With PBEsol, we obtain for AlCoNO [Pmc21] (remark: not the ground state) an electronic DOS in a window of about ±0.2 eV centered on the Fermi energy of 0.745 states/eV per atom, a spin polarization near E_F of -48.57 % and a maximum local spin moment of 2.406 Bohr magnetons.
With TASK, we obtain for C20H14MnS10 [P-1] a net magnetic moment μ of 0.11 μB/atom.
With SCAN, we obtain for AsB2P [P3m1] a cell volume per atom of 12.6 Å³ per atom.
With HSE06, we obtain for CoIrOs4Si2 [P-4m2] (on the lattice of Mo4IrCoSi2) a net magnetic moment μ of 0.56 μB/atom.
With PBEsol, we obtain for Ge6PbSi5 [P3m1] (at 0.5 GPa) a cell volume per atom of 22.5 Å³ per atom.
With MACE-MPA-0 (machine-learned potential), we obtain for GeO6TeY [P312] a formation enthalpy of -2.06 eV per atom.
With PET-OMat-S (machine-learned potential), we obtain for V2PtNi3 [P4/mmm] a G_VRH of 78.17 GPa, a VRH-averaged elastic modulus E of 207.6 GPa, an elastic constant C11 of 349.0 GPa, an elastic constant C12 of 105.1 GPa, an elastic constant C13 of 148.9 GPa and an elastic constant C33 of 303.1 GPa.
With PBEsol, we obtain for orthorhombic perovskite MgTiO3 [Pnma] a cell volume per atom of 9.8 Å³ per atom. In the lab, MgTiO3 (R-3) shows a volume of 10.25 Å³/atom (diffraction).
Calculations on Ge6Ir4Mn [I-42m] with HSE06 (remark: not the ground state) yield a net magnetic moment μ of 0.44 μB/atom.
With HISS, we obtain for BaGePt2 [P63/mmc] a cell volume per atom of 23.5 Å³ per atom.
With PBEsol, we obtain for ferroelectric orthorhombic HfO2 a bulk modulus K of 230 GPa. Experiment gives HfO2 (PbCl2 type, Pnma) a bulk modulus of 340 GPa.
Calculations on AgAuBa4O6 [Cmcm] with r²SCAN yield an a-axis length of 13.26 angstrom, a lattice constant b of 5.806 angstrom, a unit-cell edge length c of 11.43 angstrom, a D_calc of 7.173 g/cc, a mean nearest-neighbour (NN) spacing of 2.244 angstrom and a min. O–1NN distance of 2.008 angstrom. Measurements on it find a = 13.275, b = 5.782, c = 11.396 Å (diffraction, on the paper's own axes).
Calculations on CdO6SrTaY [F-43m] with vdW-DF-cx yield a formation enthalpy of -2.68 eV per atom.
With PET-OMat-S (machine-learned potential), we obtain for CoGaRuTa [F-43m] (+1% biaxial strain in the (111) plane) a strain energy per atom of 3.410 meV atom⁻¹ and an average in-plane stress (σ_xx + σ_yy)/2 (tensile > 0) of 3.756 GPa.
Calculations on Os4FeGa5 [P4/mmm] with r²SCAN yield a D_calc of 14.23 g/cc, a mean nearest-neighbour (NN) spacing of 2.594 angstrom, an a-axis length of 3.051 angstrom and a unit-cell edge length c of 14.60 angstrom.
With PET-OMat-S (machine-learned potential), we obtain for As3Ba2Cu3Sr [R32] (+1% uniaxial strain along [11-20]) a strain energy per atom of 0.788 meV atom⁻¹ and a uniaxial stress (tension positive) of 0.991 GPa.
With rev-vdW-DF2, we obtain for Al2Te5 [Cmc21] a calculated E_g of 1.00 eV.
Calculations on AlRh6Zr [P4/mmm] (+2% biaxial strain in the (001) plane, other dimensions held) with mBEEF yield an electronic DOS in a window of about ±0.2 eV centered on the Fermi energy of 0.729 states/eV per atom.
Calculations on LaMnSn2Ti [I-4m2] with AM05 (remark: doubtful: it includes the strain energy of another functional's geometry) yield a formation enthalpy of -0.30 eV per atom.
With rVV10, we obtain for chrysene (C18H12) (at 2 GPa) an orientationally averaged effective hole mass (harmonic average) of 1.583 m₀.
Calculations on As2AuCuSr4 [P4/mmm] (P4/mmm order with 67% unlike pairs) with HSE06 yield a calculated E_g of 0.00 eV.
With PBEsol, we obtain for wurtzite CGe an a-axis length of 3.217 angstrom, a unit-cell edge length c of 5.295 angstrom, a D_calc of 5.922 g/cc, a mean nearest-neighbour (NN) spacing of 1.972 angstrom, a min. C–1NN distance of 1.972 angstrom and a longest C–neighbour distance in the first coordination sphere of 1.984 angstrom.
Calculations on Co2Ta [Fd-3m] with LDA (remark: doubtful) yield a cell volume per atom of 11.9 Å³ per atom. In the lab, Co2Ta (Fd-3m) shows a volume of 12.59 Å³/atom (diffraction).
With PET-OMAD-S (machine-learned potential), we obtain for Al5Rh4Ti [P4/mmm] a lowest ω_opt(Γ) (< 0 if imaginary) of 73.30 1/cm.
With PBEsol, we obtain for Ge3Pb4Sn [Cmm2] a formation enthalpy of 0.26 eV per atom.
With r2SCAN+D4, we obtain for C2H5F6N2Bi [P21/c] a static relative permittivity of 5.4.
Calculations on NScZr2 [P63/mmc] with r²SCAN yield a calculated E_g of 0.00 eV.
With SevenNet-l3i5 (machine-learned potential), we obtain for BiCu6Ni3Sn2 [P3m1] a cell volume per atom of 14.8 Å³ per atom.
With r²SCAN, we obtain for Ti4AlC2Se [P-6m2] (on the lattice of Hf4AlC2Se) a mean nearest-neighbour (NN) spacing of 2.407 angstrom and an average nearest-neighbor distance at the 3-coordinate Ti site of 2.229 angstrom.
Calculations on Ba2LuBiO6 [Fm-3m] with HSE06 yield a cell volume per atom of 15.5 Å³ per atom.
With HSE06, we obtain for a 2D form of Hf4Se10Zr an ionisation energy of 6.20 eV.
With PET-OMat-S (machine-learned potential), we obtain for MgTiZnGa [Pmmm] (remark: without LO-TO splitting) a top zone-centre optical mode of 307 1/cm.